Calculated properties

| compound | symmetry | system | method | remark | result | lab value |
|---|---|---|---|---|---|---|
| Ti₂CrO₅ | P1̄ | - | r²SCAN+U | - | cell volume per atom 10.6 Å³ per atom | Ti2CrO5 (C2/c): volume = 10.37 Å³/atom (diffraction) |
| Y3ScO6 | R-3 | - | r²SCAN+rVV10 | - | formation energy per atom -3.92 eV/atom | - |
| CFC-12 | Fdd2 | - | rev-vdW-DF2 | - | cell volume per atom 19.7 Å³ per atom | - |
| Ru₃YB₂ | P6/mmm | (112̄1) facet | PBEsol | - | specific surface energy 2.45 J/m² | - |
| tetrarooseveltite (bismuth(III) arsenate) | - | (001) facet | r²SCAN+rVV10 | - | specific surface energy 0.80 J/m² | - |
| Ba5Ta4O15 | P-3m1 | temperature: 300 | HSE06 | - | κL along c at 300 K (HSE06, phonon BTE) 1.81 W/m-K | - |
| CoCrSi | Pnma | - | r²SCAN+DMFT at 600 K with a fixed double counting | - | sensitivity of the electrical resistivity to a factor-of-ten decrease in the assumed scattering rate 2 %; S²σ (paramagnetic, DMFT, T = 600 K) 1.0 μW/(cm K²); paramagnetic DMFT electronic thermal conductivity at 600 K 5.9 W/m-K | - |
| SnCu₅ | C2/m | - | Eliashberg theory (on r²SCAN's linear response, with PBEsol's spin-orbit correction) | - | Sommerfeld coefficient γ (r2SCAN, SOC-corrected where applicable) 5.20 mJ/(mol K²); superconducting transition temperature from anisotropic Eliashberg theory in r2SCAN, including any correction for spin-orbit coupling 0.0 K; electron-phonon coupling strength 0.29; isotropic Migdal–Eliashberg critical temperature 0.0 K; λ⟨ω²⟩ (r2SCAN, with any SOC correction) 64 meV²; r2SCAN logarithmically averaged phonon energy ħω_log, with the spin-orbit coupling correction if any 12.2 meV | - |
| Zn₂Er | Imma | wavelength: 555, thickness: 200 | PBEsol | - | lowest principal plasma energy 3.88 eV; principal plasma energy ratio ħω_p,mid/ħω_p,max 0.84; power reflection coefficient at 555 nm 53 %; localized surface plasmon resonance quality factor −ε1/ε2 at 555 nm 0.41; CIE 1976 lightness (L*) 78; a* value 3 | - |
| PrRbTe₄ | P4/nbm | - | r²SCAN+rVV10 | - | density ρ 5.54 g cm⁻³; formation energy with respect to competing phases 2 meV per atom | - |
| InZnPS | R3m | - | strained cells' stresses (r²SCAN+rVV10) | - | longitudinal elastic modulus (AMSET input) 114 GPa | - |
| Ga₄Ni₄Y₃ | Immm | - | r2SCAN | - | mean imaginary relative permittivity ε″ due to interband transitions in the 800–2500 nm range 42.8; average C_abs/V of a small sphere in water (λ = 700–1350 nm) 5.6 μm² per μm³; average C_abs/V of a small sphere in water (λ = 400–700 nm) 25.6 μm² per μm³ | - |
| CuNbSi | Pnma | (013) facet | r2SCAN | - | specific surface energy 2.24 J/m² | - |
| t-zirconium dioxide | - | gap: own, wavelength: 589, thickness: 500 | r²SCAN+rVV10 with independent particles and r²SCAN+rVV10's gap, at 589 nm | - | real part of the refractive index at 589 nm (provided the direct gap exceeds the photon energy) 2.33; birefringence at 589 nm (if below the direct band gap) 0.123 | - |
| Zr2TiN | Immm | - | r2SCAN | - | formation energy per atom -1.04 eV/atom | - |
| Mg3FeO4 | C2/m | - | r²SCAN+U | - | density ρ 4.19 g cm⁻³; formation energy with respect to competing phases 13 meV per atom | - |
| Cd3Se2S | Cc | - | a thermal average over PBEsol's bands (fitted to HSE06's, with spin-orbit coupling) | - | conductivity effective mass of holes from the HSE06 band structure 0.818 m_e | - |
| Ag₂SiS₃ | P2₁/c | - | phonons at Γ and the response to a field (r²SCAN+rVV10) | - | ε_static as supplied to AMSET 10.3; effective PO phonon energy ħω_PO 15 meV | - |
| AlWSi | Fdd2 | spin-orbit: if heavy | the Boltzmann equation for a metal (r²SCAN, scaled by Ziman's formula, with PBEsol's spin-orbit correction) | - | phonon contribution to the resistivity at 77 K from Ziman's formula with the r2SCAN functional and any spin-orbit coupling (SOC) correction 4.43 μΩ cm | - |
| Al₂Co₃B₂ | P2/m | - | r2SCAN | - | G 117 GPa; Young's modulus (Y) 295 GPa | - |
| pyrite-type MgSe2 | Pa-3 | - | perturbation theory (r²SCAN) | - | ε_inf specified in the AMSET settings 6.4 | - |
| Ca2Ga2O5 | Ima2 | - | r2SCAN | - | density ρ 4.58 g cm⁻³; formation energy with respect to competing phases 9 meV per atom; cohesive energy of the solid 5.30 eV/atom | - |
| CdMg₂O₃ | P3̄m1 | - | HSE06 | - | calculated lowest direct bandgap 3.83 eV; bandgap calculated with spin–orbit coupling (SOC) 3.65 eV | - |
| Tl2SiSe3 | P-1 | - | HSE06 | - | calculated lowest direct bandgap 2.22 eV | - |
| stannite HgCu₂GeS₄ | - | - | r2SCAN | - | density ρ 5.52 g cm⁻³; formation energy with respect to competing phases -1 meV per atom; cohesive energy of the solid 3.37 eV/atom | density = 5.53 g/cm³ (stannite, 300 K, X-ray) |
| Ni₉Mn₂W | P4/mmm | - | r2SCAN | - | formation energy per atom -0.14 eV/atom | - |
| AlZrAg₂ | Fm3̄m | - | r²SCAN, with independent particles | - | 365 nm k value of the film 2.51; thin-film refractive index (n) at λ = 365 nm 3.03 | - |
| MoSc₃B₇ | Cmcm | - | r2SCAN | - | density ρ 4.45 g cm⁻³; formation energy with respect to competing phases 70 meV per atom; cohesive energy of the solid 6.32 eV/atom; total DOS at the Fermi energy 0.14 per eV per atom | - |
| Ba4Hf3O10 | I4/mmm | - | the Bethe-Salpeter equation for an X-ray absorption spectrum (on r²SCAN's bands) | at one of O's 4 sites | Bethe–Salpeter O 1s photoabsorption cross section at the lowest-energy peak 2.05 Mb | - |
| Ta₃O₇F | Cmmm | (310) facet | r2SCAN | may be polar | specific surface energy 1.22 J/m² | - |
| Bi2TeS2 | R3m | - | HSE06+D3 | without spin-orbit coupling | calculated band gap Eg 0.90 eV | - |
| Ti₃GeO₈ | C222 | - | HSE06 | - | net magnetic moment μ 0.00 μB per atom | - |